[SOGGA] tetragonal RhAu8 [I4/mmm], -3% uniaxial strain along [001]: volume = 16 Å³/atom
[MACE-MPA-0+D3(BJ) (machine-learned potential)] Ge2S3Se [Cm]: energy of formation = -0.3 eV/atom
[MACE-MPA-0 (machine-learned potential)] orthorhombic Ta2Mn3Al [Cmmm], -1.2% biaxial strain in the (001) plane: energy relative to the unstrained cell = 4.689 meV/atom, mean in-plane stress, positive in tension = -4.548 GPa
[DFT (LDA)] tetragonal BiPOS2 [P4/nmm], at 3 GPa: computed band gap = 0.0 eV
[BEEF-vdW] monoclinic ZrWV2C4 [C2/m]: density of states within about 0.2 eV of the Fermi level = 0.449 states/eV per atom
[DFT (r2SCAN)] cubic NbCoCu4 [F-43m]: lattice constant a = 6.652 Å, density = 9.162 g/cm³, mean distance to the nearest neighbour = 2.479 Å, shortest distance from Nb to its first shell of neighbours = 2.759 Å, longest distance from Nb to its first shell of neighbours = 2.880 Å
[rev-vdW-DF2] 3R-gallium selenide, +0.5% uniaxial strain along [11-20]: volume = 25 Å³/atom; vs experiment: unstrained GaSe (P63/mmc): volume = 24.24 Å³/atom (diffraction)
[BEEF-vdW] triclinic SeO2 (selenium dioxide) [P1]: shear modulus (Hill average) = 5.63 GPa, Young's modulus (Hill average) = 14.91 GPa, Poisson's ratio (Hill average) = 0.323
[DFT (r2SCAN)] Pd7Cd [Fm-3m], +2.4% biaxial strain in the (110) plane: volume = 16 Å³/atom
[PET-OMAD-S (machine-learned potential)] trigonal InGa4AlN6 [P3], -0.5% uniaxial strain along [0001]: energy relative to the unstrained cell = 0.269 meV/atom, uniaxial stress, positive in tension = -1.466 GPa
[Stillinger-Weber (force field)] tetragonal Hg2Cd5S7 [I-4m2] (remark: without LO-TO splitting): top optical phonon = 381 cm-1
[DFT (r2SCAN)] tetragonal Sc2FeAlC [P4/mmm], at 3 GPa: density of states within about 0.2 eV of the Fermi level = 0.485 states/eV per atom